Simulation summary

With r2SCAN meta-GGA, we obtain for tetragonal NdRh₃P (No. 99) a volume of 17.0 Å³/atom. As measured, AuBe (P213) has a volume of 12.71 Å³/atom (diffraction). Calculations on cubic AuBe (No. 221) with r2SCAN meta-GGA yield a volume of 12.8 Å³/atom. With HSE06 hybrid DFT, we obtain for tetragonal ThAgAsO (No. 129) a volume of 18.2 Å³/atom. Calculations on trigonal Li₂AgB (No. 164) with r2SCAN meta-GGA yield a volume of 13.9 Å³/atom. With r2SCAN meta-GGA, we obtain for MgAl2P2 (P63/mmc) a volume of 19.5 Å³/atom. Calculations on trigonal BiNbSiO₆ (No. 149) with r2SCAN+rVV10 yield a volume of 12.0 Å³/atom. With r2SCAN meta-GGA, we obtain for cubic Li₂MgGa (No. 225) a volume of 16.4 Å³/atom. With r2SCAN meta-GGA, we obtain for rhombohedral Sr₂Sn₃Bi₃ (No. 166) a volume of 30.6 Å³/atom. With r2SCAN meta-GGA, we obtain for monoclinic CaGa₂SiO₆ (No. 14) a volume of 11.2 Å³/atom. Calculations on IBrCl (C2/m) with r2SCAN+rVV10 yield a volume of 35.6 Å³/atom. Calculations on LiRhN (P-6m2) with DFT (PBEsol) yield a volume of 11.7 Å³/atom. Calculations on tetragonal CaIn₂Te₄ (No. 121) with r2SCAN+rVV10 yield a volume of 38.7 Å³/atom. Calculations on tetragonal Mg₂ScO₂N (No. 139) with r2SCAN meta-GGA yield a volume of 10.2 Å³/atom. Calculations on LiPtH (P-6m2) with r2SCAN meta-GGA yield a volume of 10.1 Å³/atom. Calculations on hexagonal NbNi₅Ga₄ (No. 194) with r2SCAN meta-GGA yield a volume of 12.5 Å³/atom. Calculations on rhombohedral SrLuTcH₆ (No. 160) with r2SCAN meta-GGA yield a volume of 11.2 Å³/atom. In experiments on NaScF4 (P31), the volume is 12.50 Å³/atom (293 K, diffraction). Calculations on tetragonal NaScF₄ (sodium scandium tetrafluoride) (No. 125) with r2SCAN meta-GGA yield a volume of 11.6 Å³/atom. Calculations on CsBrCl2 (R-3m) with r2SCAN+rVV10 yield a volume of 31.8 Å³/atom. With r2SCAN meta-GGA, we obtain for monoclinic Rb₃(N₃)Br₂ (No. 12) a volume of 31.8 Å³/atom. With r2SCAN+rVV10, we obtain for orthorhombic Ca₂PdH₅ (No. 71) a volume of 10.9 Å³/atom. With r2SCAN+D4, we obtain for trigonal Ge₂Te₃I₄ (No. 164) a volume of 35.6 Å³/atom. With r2SCAN+rVV10, we obtain for tetragonal ordered Hg₀.₅Cd₀.₅Se (No. 115) a volume of 28.7 Å³/atom. Experimentally, Li2WO4 (C2/c) has a volume of 10.36 Å³/atom (diffraction). With r2SCAN+rVV10, we obtain for lithium tungstate(IV) a volume of 9.9 Å³/atom. With r2SCAN+U, we obtain for rhombohedral CoMnF₄ (No. 166) a volume of 10.9 Å³/atom.